First-principles data

compound; space group; system; method; remark; result; expt.
YGa2N3; P-3m1; -; DFT (PBE); -; computed VBM–CBM gap 1.18 eV; -
ordered NiGe0.125Si0.875; Cm; +0.8% biaxial strain in the (001) plane; DFT (PBEsol); -; "density of electronic states g(E) within roughly 0.4 eV on either side of the Fermi level 0.291 states/eV per atom; average in-plane stress (tensile positive) 1.852 GPa"; -
Sr2CP2Cl2; C2/m; -1% biaxial strain in the (001) plane; DFT-LDA; -; electron band mass 1.60 mₑ; -
ordered In0.25Al0.75As; R3m; +1.6% biaxial strain in the (0001) plane, other dimensions held; DFT (PBE); -; computed VBM–CBM gap 0.64 eV; -
In2Ga2SSe3; -; sheet, +0.75% biaxial strain in its plane; DFT (PBEsol); doubtful; ionization potential (IP) 5.94 eV; -
tetragonal silver gallium sulfide; -; -; HSE06@PBE; -; computed smallest direct gap 2.128 eV; band gap = 2.73 eV
TiSnS4; Imma; -0.5% uniaxial strain along [001]; DFT (PBE); -; volume 22.4 Å3/atom; -
tantalum pentoxide; Pbam; -; mBJ; -; computed smallest direct gap 4.262 eV; Ta2O5 (Amm2): band gap = 4.0 eV (powder, diffuse reflectance)
Hf3NbO8; Pm-3m; -1.5% biaxial strain in the (001) plane; DFT (PBEsol); doubtful: the average over energy may be far from the value at the Fermi level itself, and can even change the other way; density of electronic states g(E) within roughly 0.4 eV on either side of the Fermi level 0.319 states/eV per atom; -
GaIn2AsSb2; P3m1; -; MACE-MPA-0 (machine-learned potential); -; volume 31.9 Å3/atom; -
fluorite-type nickel disilicide; -; -; DFT (PBE); -; bulk modulus K 145 GPa; -
KNb4O5F; P4/mmm; -; DFT-LDA; -; density of electronic states g(E) within roughly 0.4 eV on either side of the Fermi level 0.242 states/eV per atom; -